compound & space group & system & theory & theoretical E$_{gap}$ [eV] & experimental value \\
\hline
YInAlGaO$_6$ & R3 & - & PBE0@PBE & 5.2 & - \\
zinc-blende CdS & - & - & DFT-LDA & 1.2 & band gap = 2.42 eV (sphalerite, 298 K) \\
CoAl4 & I4/m & - & optB88-vdW & 0.0 & - \\
Cu3Au-type Ni$_3$In & - & (111) surface, film thickness 6.5 Å & DFT (PBE) & 0.0 & bulk Ni3In (P63/mmc): band gap = 0 eV (a metal, no gap) \\
In2SbAs & P-4m2 & - & RPBE & 0.0 & InAs0.50Sb0.50 (alloy, zinc blende, F-43m): band gap = 0.11 eV (film, 5 K, magneto-infrared transmission) \\
Si$_3$H & P-3m1 & freestanding sheet, 2-layer-thick film & rev-vdW-DF2 & 0.9 & - \\
CsBaI$_3$ & Pnma & - & HSE06@PBE & 4.7 & - \\
LiZnPS$_4$ & I-4 & (100) surface, film thickness 11.4 Å & DFT (PBE) & 2.7 & bulk LiZnPS4 (I-4): optical gap = 3.38 eV (at an unstated temperature) \\
Al$_2$InP$_2$As & Cm & - & r2SCAN+D3(BJ) & 1.6 & - \\
AuAg & R-3m & (11-20) surface, 8.8 Å film & DFT (PBE) & 0.0 & - \\
PbTiBr$_6$ & R3 & freestanding sheet, 2-layer-thick film & DFT-LDA & 1.4 & - \\
alpha-quartz GeO$_2$ & - & (0001) surface, film thickness 5.7 Å & HSE06@PBE & 3.8 & bulk GeO2 (hexagonal, quartz type, P3121): band gap = 6.6 eV \\
InGa3Sb4 & Amm2 & - & DFT (PBEsol) & 0.0 & Ga0.75In0.25Sb (alloy, F-43m): band gap = 0.5 eV (polycrystal, 300 K, electrical and optical) \\
Ni$_3$Fe & I4/mmm & (100) surface, film thickness 3.5 Å & PW91 & 0.0 & - \\
In6P4SbAs & C222 & - & DFT-LDA & 0.0 & - \\
GeSi$_3$O$_8$ & Immm & (001) surface, film thickness 9.1 Å & DFT-LDA & 2.1 & - \\
In5GaTe3Se3 & - & sheet & HSE06@PBE & 2.1 & - \\
BaSi2 & P6/mmm & (11-20) surface, 16.4 Å film & DFT (PBEsol) & 0.0 & bulk BaSi2 (orthorhombic BaSi2 type, Pnma): band gap = 1.3 eV (300 K, indirect) \\
InCl & - & (001) surface slab, ~9 Å thick, outermost In replaced by Au & DFT (PBE) & 2.5 & - \\
SnPtS$_4$ & P2/m & freestanding sheet, 2-layer-thick film & HSE06@PBE & 2.1 & - \\
WMo3 & Cmmm & (010) surface, 8.9 Å film & DFT-LDA & 0.0 & - \\
SnGeSe2 & Pmc21 & sheet, 1 layer & HSE06@PBE & 1.6 & - \\
MgZn$_3$O$_4$ & P3m1 & - & HSE06@PBE & 3.0 & Mg0.25Zn0.75O (alloy, wurtzite, P63mc): band gap = 3.8 eV (film, 300 K, optical absorption) \\
LaAu$_2$Sn & Fm-3m & (110) surface, film thickness 5.1 Å & DFT (PBE) & 0.0 & - \\